First-principles data

At the r2SCAN+rVV10 level, Hg2SiTe4 in I-4 shows a shear modulus of 17 GPa and a Young's modulus of 44 GPa.

At the r2SCAN+rVV10 level, Ga3Mo4Se10S in P321 shows a volume of 22 Å³/atom.

According to r2SCAN+U, cobalt niobium oxide (Co4Nb2O9) in P-3c1 has an energy of formation of -2.1 eV/atom.

At the r2SCAN level, paracelsian (BaAl2Si2O8) shows an energy of formation of -3.3 eV/atom. Measurements on BaAl2Si2O8 (phase not stated) find a formation enthalpy of -4222.1 kJ/mol, or -3.3661 eV/atom (298 K).

At the r2SCAN+U level, coffinite (USiO4) shows a net moment of 0.0 μB/atom.

According to Boltzmann equation in the hybrid HSE06, ZnAlON in P3m1 (temperature: 300, grain: 20) has a mean lattice thermal conductivity at 300 K by the Boltzmann equation in HSE06 of 59.73 W/(m K), a lattice thermal conductivity in its worst direction at 300 K by the Boltzmann equation in HSE06 of 47.18 W/(m K), a ratio of the best direction's lattice thermal conductivity to the worst's at 300 K by the Boltzmann equation in HSE06 of 1.40, a mean width of the phonons, as a share of their frequency, at 300 K by the Boltzmann equation in HSE06 of 0.54 %, a share of the lattice thermal conductivity that is tunnelling between modes at 300 K by the Boltzmann equation in HSE06 of 0.11 % and a mean lattice thermal conductivity in HSE06 at 300 K in grains of 20 nm of 13.1 W/(m K).

According to r2SCAN, BeGeN2 in Pmc21 has a bulk modulus of 212 GPa.

According to r2SCAN, Zr3B4S in P63/mmc has a bulk modulus of 211 GPa.

According to r2SCAN, PaMgCAs in P4/nmm has a density of 7.46 g/cm³, an energy above competing phases of 81 meV/atom and a cohesive energy of 5.32 eV/atom.

According to r2SCAN+rVV10, BeGaAsTe in P3m1 has a calculated band gap of 1.2 eV.

According to perturbation theory (r2SCAN), Ca3AlSb3 in Pnma has an electronic permittivity, as AMSET was given it of 10.3.

According to PBEsol, CoNi3H8 in Pm-3m has a density of 6.34 g/cm³, an energy above competing phases of 34 meV/atom and a states at Fermi level of 0.20 per eV per atom.

At the r2SCAN+rVV10 level, MgTeBr in P2/m shows a density of 4.60 g/cm³, an energy above competing phases of 89 meV/atom and a cohesive energy of 3.06 eV/atom.

According to HSE06, Si2BAsO8 in P-4 has a calculated least direct gap of 5.86 eV.

According to r2SCAN, the (11-20) surface of NaAg3In4S8 in R-3m has a surface energy of 0.6 J/m2.

According to revTPSS, L12 Fe3Ge has a volume of 12 Å³/atom. Measurements on Fe3Ge (P63/mmc) find a volume of 12.21 Å³/atom (diffraction).

According to a model fitted to full electron-phonon transport (PBEsol, on bands fitted to HSE06's, with spin-orbit coupling), WSeS in R3m (carriers: holes) has a best power factor with holes, as a mean over directions, by a model fitted to full matrix elements of 38 μW/(cm K²).

At the HSE06 level, SbAsTe3 in P21/m shows a calculated least direct gap of 0.29 eV.

According to r2SCAN, the (110) facet of ordered Cd0.5Zn0.5I2 in P-43n has an ionization energy of 6.7 eV.

At the HSE06 level, Pb4HfTi3O12 in I4mm shows a net moment of 0.0 μB/atom.

At the a learned potential, on a structure that the potential relaxed and DFT didn't level, TaSiB in Cmcm shows a volume by a learned potential, on a structure that it relaxed and DFT didn't of 11.58 Å³ per atom, a formation energy by a learned potential, on a structure that it relaxed and DFT didn't of -0.522 eV per atom and an energy above rivals by a learned potential, on a structure that it relaxed and DFT didn't of 77 meV per atom.

At the the Boltzmann equation for a metal (r2SCAN, scaled by Ziman's formula, with PBEsol's spin-orbit correction) level, Sc2HfB4O in R-3m (spin-orbit: if heavy) shows a phonon-limited resistivity at 77 K by Ziman's formula in r2SCAN, with any correction for spin-orbit coupling of 0.76 μΩ cm.

According to r2SCAN, rhombohedral YOF in R-3m (temperature: 300, grain: 20) has a lattice thermal conductivity in its best direction at 300 K by the Boltzmann equation in r2SCAN of 8.47 W/(m K), a mean lattice thermal conductivity with one isotope of each element at 300 K by the Boltzmann equation in r2SCAN of 7.60 W/(m K), a share of the heat-carrying phonons' scattering that is by four-phonon collisions at 300 K by the Boltzmann equation in r2SCAN of 5.0 %, a free path beyond which half of the heat is carried at 300 K by the Boltzmann equation in r2SCAN of 20.4 nm, a lattice thermal conductivity along a at 300 K by the Boltzmann equation in r2SCAN of 8.47 W/(m K) and a lattice thermal conductivity along b at 300 K by the Boltzmann equation in r2SCAN of 8.47 W/(m K).

At the r2SCAN level, the (100) facet of scandium zinc oxide (Sc3Zn3O) in Fd-3m shows a surface energy of 1.6 J/m2.